| compound | space group | system | measured | functional | mean atomic volume [Å^3/atom] |
|---|---|---|---|---|---|
| monoclinic tantalum niobium oxide (TaNbO5) | C2/m | at 4 GPa | - | PET-OMat-S (machine-learned potential) | 14 |
| tetragonal aluminum tantalum oxide (AlTaO4) | P-4m2 | - | AlTaO4 (C2/m): volume 11.73 Å³/atom (diffraction) | RPBE | 10 |
| monoclinic strontium neodymium vanadium oxide (Sr2NdV3O8) | C2/m | - | - | PBE+U | 13 |
| AlGa3O6 | Cm | +2% biaxial strain in the (010) plane | - | PET-OMAD-S (machine-learned potential) | 11 |